Simulation summary

Task: estimate the MACE-MPA-0+D3(BJ) (machine-learned potential) result for ordered Si0.75Ge0.25O2 (C2/m).
Answer: ΔEf -2.64 eV atom⁻¹

Task: estimate the PBEsol result for InAs (indium arsenide) (Cmcm).
Answer: ΔEf -0.06 eV atom⁻¹
In experiments on InAs (F-43m), the formation enthalpy is -60 kJ/mol, or -0.311 eV per atom (at 298 K, by tin solution calorimetry).

Task: estimate the PET-OMat-S (machine-learned potential) result for TaZr5C4Si2 (P-3m1).
Answer: ΔEf -0.83 eV atom⁻¹

Task: estimate the PBE+D3 result for Ge8Si7C (Cm) (remark: doubtful: it includes the strain energy of another functional's geometry).
Answer: ΔEf 0.15 eV atom⁻¹

Q: What does SevenNet-l3i5 (machine-learned potential) give for HfSi2O6 (C2)?
A: The ΔEf is -2.97 eV atom⁻¹.

Task: estimate the PBE result for MgPb4S3Se2 (Cm).
Answer: ΔEf -0.68 eV atom⁻¹

Q: What does SevenNet-l3i5+D3(BJ) (machine-learned potential) give for SrLa2SnO6 (R32)?
A: The ΔEf is -2.63 eV atom⁻¹.

Task: estimate the r2SCAN result for AuSn (Pnma) (remark: doubtful: it includes the strain energy of another functional's geometry).
Answer: ΔEf -0.10 eV atom⁻¹
In the lab, AuSn (P63/mmc) shows a formation enthalpy of -30.5 kJ/mol (at 273 K, by metal solution calorimetry).

Q: What does PET-MAD-S 1.6 (machine-learned potential) give for Cd6S4SeTe (P3m1)?
A: The ΔEf is -0.75 eV atom⁻¹.

Q: What does PBE+U give for ScV2F11 (I4/mcm)?
A: The ΔEf is -3.27 eV atom⁻¹.

Q: What does r2SCAN+D3(BJ) give for PtMoSe2Te2 (P3m1)?
A: The ΔEf is -0.21 eV atom⁻¹.

Q: What does LDA give for Y2Se3 (yttrium selenide) (R-3m)?
A: The ΔEf is -1.88 eV atom⁻¹.